{"formula": "orthorhombic Tb3NS3", "sg": "Pnma", "xc": "r²SCAN+rVV10", "interband spacing to the next-higher band at the electron band edge [eV]": 0.54, "minimum splitting between the top two valence bands near the VBM [eV]": 0.00, "minimum eigenvalue of the hole effective-mass tensor [m₀]": 0.75, "effective hole mass mh* along the direction of largest mass [m₀]": 2.16, "absolute VBM offset between spin channels [eV]": 0.00, "energy separation between the highest and second-highest valence bands at the VBM k-point [eV]": 0.07}
{"formula": "hexagonal GaN", "observed": "hole mass = 0.6 m_e (density-of-states)", "xc": "r²SCAN+rVV10", "interband spacing to the next-higher band at the electron band edge [eV]": 2.50, "minimum splitting between the top two valence bands near the VBM [eV]": 0.00, "minimum eigenvalue of the hole effective-mass tensor [m₀]": 1.40, "effective hole mass mh* along the direction of largest mass [m₀]": 1.74, "absolute VBM offset between spin channels [eV]": 0.00, "energy separation between the highest and second-highest valence bands at the VBM k-point [eV]": 0.00}
{"formula": "Ba2SbH", "sg": "R-3m", "xc": "r²SCAN+rVV10", "interband spacing to the next-higher band at the electron band edge [eV]": 1.39, "minimum splitting between the top two valence bands near the VBM [eV]": 0.25, "minimum eigenvalue of the hole effective-mass tensor [m₀]": 0.32, "effective hole mass mh* along the direction of largest mass [m₀]": 0.33, "absolute VBM offset between spin channels [eV]": 0.00, "energy separation between the highest and second-highest valence bands at the VBM k-point [eV]": 0.35}
{"formula": "orthorhombic Ba2Lu2O5", "sg": "Pbam", "xc": "r2SCAN meta-GGA", "interband spacing to the next-higher band at the electron band edge [eV]": 0.38, "minimum splitting between the top two valence bands near the VBM [eV]": 0.00, "minimum eigenvalue of the hole effective-mass tensor [m₀]": 5.34, "effective hole mass mh* along the direction of largest mass [m₀]": 7.94, "absolute VBM offset between spin channels [eV]": 0.00, "energy separation between the highest and second-highest valence bands at the VBM k-point [eV]": 0.11}
{"formula": "clinopyroxene MgGeO3", "sg": "C2/c", "xc": "r2SCAN meta-GGA", "interband spacing to the next-higher band at the electron band edge [eV]": 2.24, "minimum splitting between the top two valence bands near the VBM [eV]": 0.42, "minimum eigenvalue of the hole effective-mass tensor [m₀]": 0.95, "effective hole mass mh* along the direction of largest mass [m₀]": 7.74, "absolute VBM offset between spin channels [eV]": 0.00, "energy separation between the highest and second-highest valence bands at the VBM k-point [eV]": 0.58}
{"formula": "cubic Sr3CdS4", "sg": "P-43m", "xc": "r2SCAN meta-GGA", "interband spacing to the next-higher band at the electron band edge [eV]": 1.65, "minimum splitting between the top two valence bands near the VBM [eV]": 0.00, "minimum eigenvalue of the hole effective-mass tensor [m₀]": 10.44, "effective hole mass mh* along the direction of largest mass [m₀]": 10.44, "absolute VBM offset between spin channels [eV]": 0.00, "energy separation between the highest and second-highest valence bands at the VBM k-point [eV]": 0.00}
{"formula": "orthorhombic ZnHfN2", "sg": "Pna21", "xc": "r²SCAN+rVV10", "interband spacing to the next-higher band at the electron band edge [eV]": 0.54, "minimum splitting between the top two valence bands near the VBM [eV]": 0.00, "minimum eigenvalue of the hole effective-mass tensor [m₀]": 0.82, "effective hole mass mh* along the direction of largest mass [m₀]": 14.8, "absolute VBM offset between spin channels [eV]": 0.00, "energy separation between the highest and second-highest valence bands at the VBM k-point [eV]": 0.07}
{"formula": "K2Ga4O7", "sg": "P21/c", "xc": "r²SCAN+rVV10", "interband spacing to the next-higher band at the electron band edge [eV]": 1.33, "minimum splitting between the top two valence bands near the VBM [eV]": 0.00, "minimum eigenvalue of the hole effective-mass tensor [m₀]": 5.42, "effective hole mass mh* along the direction of largest mass [m₀]": 31.5, "absolute VBM offset between spin channels [eV]": 0.00, "energy separation between the highest and second-highest valence bands at the VBM k-point [eV]": 0.00}
{"formula": "tetragonal Ba3GeO5", "sg": "I4/mcm", "xc": "r2SCAN meta-GGA", "interband spacing to the next-higher band at the electron band edge [eV]": 0.71, "minimum splitting between the top two valence bands near the VBM [eV]": 0.00, "minimum eigenvalue of the hole effective-mass tensor [m₀]": 0.94, "absolute VBM offset between spin channels [eV]": 0.00, "energy separation between the highest and second-highest valence bands at the VBM k-point [eV]": 0.00}
{"formula": "monoclinic CaMn2Bi2", "sg": "P21/m", "xc": "r²SCAN+rVV10", "interband spacing to the next-higher band at the electron band edge [eV]": 0.09, "minimum splitting between the top two valence bands near the VBM [eV]": 0.03, "minimum eigenvalue of the hole effective-mass tensor [m₀]": 0.23, "effective hole mass mh* along the direction of largest mass [m₀]": 2.64, "absolute VBM offset between spin channels [eV]": 0.00, "energy separation between the highest and second-highest valence bands at the VBM k-point [eV]": 0.78}
{"formula": "chalcopyrite CuGaS2", "sg": "I-42d", "observed": "hole mass = 0.69 m_e (single crystal, Hall-effect analysis)", "xc": "r2SCAN meta-GGA", "interband spacing to the next-higher band at the electron band edge [eV]": 1.10, "minimum splitting between the top two valence bands near the VBM [eV]": 0.06, "minimum eigenvalue of the hole effective-mass tensor [m₀]": 0.71, "effective hole mass mh* along the direction of largest mass [m₀]": 1.05, "absolute VBM offset between spin channels [eV]": 0.00, "energy separation between the highest and second-highest valence bands at the VBM k-point [eV]": 0.13}
{"formula": "orthorhombic LaScO3", "sg": "Pnma", "xc": "r²SCAN+rVV10", "interband spacing to the next-higher band at the electron band edge [eV]": 0.25, "minimum splitting between the top two valence bands near the VBM [eV]": 0.00, "minimum eigenvalue of the hole effective-mass tensor [m₀]": 1.64, "effective hole mass mh* along the direction of largest mass [m₀]": 3.68, "absolute VBM offset between spin channels [eV]": 0.00, "energy separation between the highest and second-highest valence bands at the VBM k-point [eV]": 0.03}
{"formula": "trigonal MgZn2As2", "sg": "P-3m1", "xc": "r²SCAN+rVV10", "interband spacing to the next-higher band at the electron band edge [eV]": 1.44, "minimum splitting between the top two valence bands near the VBM [eV]": 0.00, "minimum eigenvalue of the hole effective-mass tensor [m₀]": 0.66, "effective hole mass mh* along the direction of largest mass [m₀]": 1.10, "absolute VBM offset between spin channels [eV]": 0.00, "energy separation between the highest and second-highest valence bands at the VBM k-point [eV]": 0.00}
{"formula": "Lu2HgO4", "sg": "C2/m", "xc": "r2SCAN meta-GGA", "interband spacing to the next-higher band at the electron band edge [eV]": 2.27, "minimum splitting between the top two valence bands near the VBM [eV]": 0.01, "minimum eigenvalue of the hole effective-mass tensor [m₀]": 2.70, "effective hole mass mh* along the direction of largest mass [m₀]": 6.43, "absolute VBM offset between spin channels [eV]": 0.00, "energy separation between the highest and second-highest valence bands at the VBM k-point [eV]": 0.11}
{"formula": "monoclinic Sr2Zn2As3", "sg": "C2/m", "xc": "r²SCAN+rVV10", "interband spacing to the next-higher band at the electron band edge [eV]": 0.85, "minimum splitting between the top two valence bands near the VBM [eV]": 0.41, "minimum eigenvalue of the hole effective-mass tensor [m₀]": 0.19, "effective hole mass mh* along the direction of largest mass [m₀]": 5.33, "absolute VBM offset between spin channels [eV]": 0.00, "energy separation between the highest and second-highest valence bands at the VBM k-point [eV]": 0.70}
{"formula": "orthorhombic CuMgInTe3", "sg": "C2221", "xc": "r²SCAN+rVV10", "interband spacing to the next-higher band at the electron band edge [eV]": 0.48, "minimum splitting between the top two valence bands near the VBM [eV]": 0.01, "minimum eigenvalue of the hole effective-mass tensor [m₀]": 0.66, "effective hole mass mh* along the direction of largest mass [m₀]": 0.87, "absolute VBM offset between spin channels [eV]": 0.00, "energy separation between the highest and second-highest valence bands at the VBM k-point [eV]": 0.01}
{"formula": "tetragonal ScInS3", "sg": "I41/amd", "xc": "r2SCAN meta-GGA", "interband spacing to the next-higher band at the electron band edge [eV]": 0.07, "minimum splitting between the top two valence bands near the VBM [eV]": 0.00, "minimum eigenvalue of the hole effective-mass tensor [m₀]": 2.41, "effective hole mass mh* along the direction of largest mass [m₀]": 10.21, "absolute VBM offset between spin channels [eV]": 0.00, "energy separation between the highest and second-highest valence bands at the VBM k-point [eV]": 0.21}
{"formula": "monoclinic CdZn2O3", "sg": "Cc", "xc": "r2SCAN meta-GGA", "interband spacing to the next-higher band at the electron band edge [eV]": 4.69, "minimum splitting between the top two valence bands near the VBM [eV]": 0.00, "minimum eigenvalue of the hole effective-mass tensor [m₀]": 1.34, "effective hole mass mh* along the direction of largest mass [m₀]": 2.12, "absolute VBM offset between spin channels [eV]": 0.00, "energy separation between the highest and second-highest valence bands at the VBM k-point [eV]": 0.02}
{"formula": "NaAsS2", "sg": "P21/c", "xc": "r2SCAN meta-GGA", "interband spacing to the next-higher band at the electron band edge [eV]": 1.68, "minimum splitting between the top two valence bands near the VBM [eV]": 0.11, "minimum eigenvalue of the hole effective-mass tensor [m₀]": 1.14, "effective hole mass mh* along the direction of largest mass [m₀]": 2.25, "absolute VBM offset between spin channels [eV]": 0.00, "energy separation between the highest and second-highest valence bands at the VBM k-point [eV]": 0.38}
{"formula": "orthorhombic BaY2S4", "sg": "Pnma", "xc": "r2SCAN meta-GGA", "interband spacing to the next-higher band at the electron band edge [eV]": 0.58, "minimum splitting between the top two valence bands near the VBM [eV]": 0.00, "minimum eigenvalue of the hole effective-mass tensor [m₀]": 0.51, "effective hole mass mh* along the direction of largest mass [m₀]": 2.50, "absolute VBM offset between spin channels [eV]": 0.00, "energy separation between the highest and second-highest valence bands at the VBM k-point [eV]": 0.15}
{"formula": "tetragonal ThOSe", "sg": "P4/nmm", "xc": "r2SCAN meta-GGA", "interband spacing to the next-higher band at the electron band edge [eV]": 1.15, "minimum splitting between the top two valence bands near the VBM [eV]": 0.00, "minimum eigenvalue of the hole effective-mass tensor [m₀]": 0.40, "effective hole mass mh* along the direction of largest mass [m₀]": 0.86, "absolute VBM offset between spin channels [eV]": 0.00, "energy separation between the highest and second-highest valence bands at the VBM k-point [eV]": 0.00}
{"formula": "rhombohedral ordered Mg0.5Hg0.5O", "sg": "R-3m", "xc": "r2SCAN meta-GGA", "interband spacing to the next-higher band at the electron band edge [eV]": 3.14, "minimum splitting between the top two valence bands near the VBM [eV]": 0.00, "minimum eigenvalue of the hole effective-mass tensor [m₀]": 1.42, "effective hole mass mh* along the direction of largest mass [m₀]": 2.83, "absolute VBM offset between spin channels [eV]": 0.00, "energy separation between the highest and second-highest valence bands at the VBM k-point [eV]": 0.00}
{"formula": "monoclinic Bi3InTa4O16", "sg": "P2", "xc": "r²SCAN+rVV10", "interband spacing to the next-higher band at the electron band edge [eV]": 1.03, "minimum splitting between the top two valence bands near the VBM [eV]": 0.02, "minimum eigenvalue of the hole effective-mass tensor [m₀]": 1.19, "effective hole mass mh* along the direction of largest mass [m₀]": 10.22, "absolute VBM offset between spin channels [eV]": 0.00, "energy separation between the highest and second-highest valence bands at the VBM k-point [eV]": 0.36}
{"formula": "LiGaO2", "sg": "Pna21", "xc": "r²SCAN+rVV10", "interband spacing to the next-higher band at the electron band edge [eV]": 3.45, "minimum splitting between the top two valence bands near the VBM [eV]": 0.01, "minimum eigenvalue of the hole effective-mass tensor [m₀]": 0.91, "effective hole mass mh* along the direction of largest mass [m₀]": 4.19, "absolute VBM offset between spin channels [eV]": 0.00, "energy separation between the highest and second-highest valence bands at the VBM k-point [eV]": 0.09}
{"formula": "tetragonal GaAlTeO6", "sg": "P42nm", "xc": "r²SCAN+rVV10", "interband spacing to the next-higher band at the electron band edge [eV]": 1.51, "minimum splitting between the top two valence bands near the VBM [eV]": 0.48, "minimum eigenvalue of the hole effective-mass tensor [m₀]": 1.30, "effective hole mass mh* along the direction of largest mass [m₀]": 1.81, "absolute VBM offset between spin channels [eV]": 0.00, "energy separation between the highest and second-highest valence bands at the VBM k-point [eV]": 0.85}
{"formula": "tetragonal NaTaO3", "sg": "P4/mbm", "xc": "r²SCAN+rVV10", "interband spacing to the next-higher band at the electron band edge [eV]": 0.00, "minimum splitting between the top two valence bands near the VBM [eV]": 0.00, "minimum eigenvalue of the hole effective-mass tensor [m₀]": 1.10, "effective hole mass mh* along the direction of largest mass [m₀]": 2.73, "absolute VBM offset between spin channels [eV]": 0.00, "energy separation between the highest and second-highest valence bands at the VBM k-point [eV]": 0.00}
{"formula": "orthorhombic Mg2HgS3", "sg": "Fdd2", "xc": "r2SCAN meta-GGA", "interband spacing to the next-higher band at the electron band edge [eV]": 1.11, "minimum splitting between the top two valence bands near the VBM [eV]": 0.00, "minimum eigenvalue of the hole effective-mass tensor [m₀]": 0.84, "effective hole mass mh* along the direction of largest mass [m₀]": 8.33, "absolute VBM offset between spin channels [eV]": 0.00, "energy separation between the highest and second-highest valence bands at the VBM k-point [eV]": 0.03}
{"formula": "monoclinic Mg2CdS3", "sg": "Cc", "xc": "r²SCAN+rVV10", "interband spacing to the next-higher band at the electron band edge [eV]": 1.55, "minimum splitting between the top two valence bands near the VBM [eV]": 0.00, "minimum eigenvalue of the hole effective-mass tensor [m₀]": 0.80, "effective hole mass mh* along the direction of largest mass [m₀]": 2.94, "absolute VBM offset between spin channels [eV]": 0.00, "energy separation between the highest and second-highest valence bands at the VBM k-point [eV]": 0.02}
{"formula": "chalcopyrite AgAlSe2", "sg": "I-42d", "xc": "r²SCAN+rVV10", "interband spacing to the next-higher band at the electron band edge [eV]": 1.01, "minimum splitting between the top two valence bands near the VBM [eV]": 0.21, "minimum eigenvalue of the hole effective-mass tensor [m₀]": 0.84, "effective hole mass mh* along the direction of largest mass [m₀]": 1.37, "absolute VBM offset between spin channels [eV]": 0.00, "energy separation between the highest and second-highest valence bands at the VBM k-point [eV]": 0.28}
{"formula": "rhombohedral Li4Hf3S8", "sg": "R-3m", "xc": "r²SCAN+rVV10", "interband spacing to the next-higher band at the electron band edge [eV]": 0.01, "minimum splitting between the top two valence bands near the VBM [eV]": 0.34, "minimum eigenvalue of the hole effective-mass tensor [m₀]": 0.89, "effective hole mass mh* along the direction of largest mass [m₀]": 1.60, "absolute VBM offset between spin channels [eV]": 0.00, "energy separation between the highest and second-highest valence bands at the VBM k-point [eV]": 0.71}
{"formula": "orthorhombic Zn2TaN3", "sg": "Cmc21", "xc": "r²SCAN+rVV10", "interband spacing to the next-higher band at the electron band edge [eV]": 0.98, "minimum splitting between the top two valence bands near the VBM [eV]": 0.17, "minimum eigenvalue of the hole effective-mass tensor [m₀]": 1.07, "effective hole mass mh* along the direction of largest mass [m₀]": 3.68, "absolute VBM offset between spin channels [eV]": 0.00, "energy separation between the highest and second-highest valence bands at the VBM k-point [eV]": 0.63}
{"formula": "AuInO2", "sg": "R-3m", "xc": "r2SCAN meta-GGA", "interband spacing to the next-higher band at the electron band edge [eV]": 3.73, "minimum splitting between the top two valence bands near the VBM [eV]": 0.89, "minimum eigenvalue of the hole effective-mass tensor [m₀]": 0.47, "effective hole mass mh* along the direction of largest mass [m₀]": 2.81, "absolute VBM offset between spin channels [eV]": 0.00, "energy separation between the highest and second-highest valence bands at the VBM k-point [eV]": 0.99}